According to PET-OMat-S (machine-learned potential), PbZrO$_2$Se (space group #123) (at 12 GPa) has an average volume per atom of 17.4 Å3/atom.
At the DFT-r2SCAN level, wurtzite InN (space group #186) shows an average volume per atom of 15.6 Å3/atom. As measured, it has a volume of 15.39 Å³/atom (diffraction).
According to PET-OMat-S (machine-learned potential), rock-salt HfN (space group Fm-3m) (-0.8% biaxial strain in the (001) plane) (remark: without LO-TO splitting) has a highest-frequency Γ mode without LO–TO splitting of 495 cm^-1.
According to WC, Ca₂AuN (space group Fm3̄m, #225) (external pressure of 10 GPa) has a theoretical direct band gap of 0.665 eV.
According to DFT-PBE, Ba$_2$LaTaO$_6$ (space group #148) has an average volume per atom of 16.5 Å3/atom.
At the DFT (LDA) level, ordered PbZr$_{0.5}$Ti$_{0.5}$O$_3$ (space group #99) (+0.5% biaxial strain in the (001) plane) (remark: doubtful) shows a CBM effective mass of 0.80 m_0.
At the PW91 level, NbRu (space group #65) shows a D(E) averaged from about 0.2 eV below to about 0.2 eV above E$_F$ of 1.196 states/eV per atom and a ⟨v$_F$⟩ of 4.524 10⁵ m/s.
According to DFT-r2SCAN, ordered Hf$_{0.5}$Ti$_{0.5}$N (space group #164) (remark: doubtful) has a D(E) averaged from about 0.2 eV below to about 0.2 eV above E$_F$ of 0.334 states/eV per atom.
According to DFT-r2SCAN, Na$_4$Fe$_3$NiO$_8$ (space group #166) has a magnetization M of 1.00 Bohr magnetons per atom.
At the DFT-PBEsol level, In2Al4NP5 (space group Cm) (+0.75% uniaxial strain along [100]) shows a theoretical band gap of 0.00 eV.
At the PET-OMAD-S (machine-learned potential) level, D019 YAl$_3$ (-3.6% biaxial strain in the (0001) plane, other dimensions held) shows a strain energy per atom of 25.12 meV/atom and a ⟨σ$_∥$⟩ (tension positive) of -6.317 GPa.
At the DFT-PBEsol level, TaVCo$_4$ (space group #216) (-3.6% uniaxial strain along [001]) (remark: doubtful) shows a magnetization M of 0.06 Bohr magnetons per atom.
According to DFT (LDA), TiWCr2C2 (space group P4mm) (remark: doubtful: it includes the strain energy of another functional's geometry) has an E$_f$ of -0.35 eV atom⁻¹.
At the DFT-PBEsol level, zinc-blende ZnS (space group F-43m) (+2.25% shear strain between [001] and [110]) shows a strain energy per atom of 1.490 meV/atom and a shearing stress of 1.101 GPa.
According to DFT-PBEsol, Ta$_3$WHfC$_5$ (space group #44) (on the lattice of Ta3WVC5) has a mean nearest-neighbour (NN) spacing of 2.172 Å and a mean distance between the hafnium site and the 6 closest atoms of 2.209 Å.
At the Stillinger-Weber (force field) level, ordered Hg$_{0.5}$Zn$_{0.5}$S (space group #160) (+3% biaxial strain in the (0001) plane) shows a lowest ω$_{opt}$(Γ) (< 0 if imaginary) of 78.48 cm^-1.
At the DFT-PBE level, ZrSiN2 (space group Pmmn) shows an average volume per atom of 10.1 Å3/atom.
At the DFT-PBE level, Sr$_2$CeWS$_6$ (space group #123) (at 8 GPa) (remark: doubtful) shows a magnetization M of 0.00 Bohr magnetons per atom.
According to DFT-PBEsol, ScGe (space group Cmcm) has a D(E) averaged from about 0.2 eV below to about 0.2 eV above E$_F$ of 0.502 states/eV per atom and a ⟨v$_F$⟩ of 4.429 10⁵ m/s.
According to rev-vdW-DF2, ordered Sn$_{0.25}$Ge$_{0.75}$Se (space group #6) (+3% biaxial strain in the (001) plane, other dimensions held) has a mean nearest-neighbour (NN) spacing of 2.615 Å, a d$_{min}$(Sn–first shell) of 2.790 Å and a maximum first-shell Sn–neighbour separation r$_{max}$ of 2.810 Å.
According to DFT-PBEsol, YSe (space group #225) (on the lattice of YS) has a mean nearest-neighbour (NN) spacing of 2.730 Å and a mean distance between the selenium site and the 6 closest atoms of 2.730 Å.
At the DFT-PBE level, Mg14AlSb (space group P-6m2) (-2.4% biaxial strain in the (10-10) plane) (remark: doubtful) shows a D(E) averaged from about 0.4 eV below to about 0.4 eV above E$_F$ of 0.381 states/eV per atom and a strain energy per atom of 5.860 meV/atom.
According to DFT-PBE, half-Heusler MnAuSb (remark: not the ground state) has a D(E) averaged from about 0.2 eV below to about 0.2 eV above E$_F$ of 0.477 states/eV per atom, a ⟨v$_F$⟩ of 4.462 10⁵ m/s, a spin polarization near the Fermi level of -35.43 %, a highest spin magnetic moment among all atomic sites of 4.151 μB, a direction-averaged ω$_p$ of 3.948 eV and a (ρλ)_avg over directions of 19.54 10⁻¹⁶ Ω m². Experiment gives MnAuSb (F-43m) an ordered moment of 4.2 μB (for Mn).
At the PBE0@PBE level, a sheet of Al2InGaTeSe3 shows a theoretical direct band gap of 3.309 eV.